SnSi₅ (P3m1)
functional: DFT (PBEsol)
lowest ω_opt(Γ) (< 0 if imaginary): 65.41 cm⁻¹

LaBiAl₂O₆ (I4̄2m), +0.75% uniaxial strain along [100]
functional: DFT (PBEsol)
calculated electronic band gap: 2.5 eV

cubic Ti₂C, +0.8% biaxial strain in the (110) plane
functional: PW91
calculated electronic band gap: 0.0 eV

rock-salt RbF (Fm-3m)
functional: DFT (PBEsol)
remark: without LO-TO splitting
ω_max(Γ): 147 cm⁻¹
experiment: highest zone-centre phonon 156 cm⁻¹ (far-infrared reflection)

MoRuN₂ (C2/c)
functional: DFT (PBE)
remark: doubtful: the cells may differ in a second way, such as a distortion that only some of them made, so their differences needn't come from the stated change
mean density of states in a window of roughly ±0.4 eV centred on EF: 0.680 states/eV per atom
ΔE relative to the Cmc21 configuration: 18.22 meV/atom

Na2NbNO6 (R32)
functional: DFT (PBEsol)
atomic volume: 14 Å^3/atom

AlBAsSb (R3m), +0.75% biaxial strain in the (0001) plane
functional: PET-OMat-S (machine-learned potential)
remark: doubtful: it relaxed to a cell whose proportions differ from the given one's by over 8%
atomic volume: 21 Å^3/atom

Li2O (Fm-3m), +1% biaxial strain in the (111) plane
functional: PBE+D3(BJ)
atomic volume: 8 Å^3/atom
experiment: unstrained Li2O (Fm-3m): volume 8.26 Å³/atom (diffraction)

PbSiPAs (R3m)
functional: rev-vdW-DF2
enthalpy of formation: 0.1 eV/atom

Sr2Ni2O5 (P4/mmm)
functional: DFT (PBE)
calculated electronic band gap: 0.0 eV

WRe2 (Fmmm)
functional: DFT (PBE)
mean density of states in a window of roughly ±0.2 eV centred on EF: 0.889 states/eV per atom
average vF: 6.814 10⁵ m/s

Ca₂SSe (P6̄m2)
functional: DFT (LDA)
bulk modulus B0: 49 GPa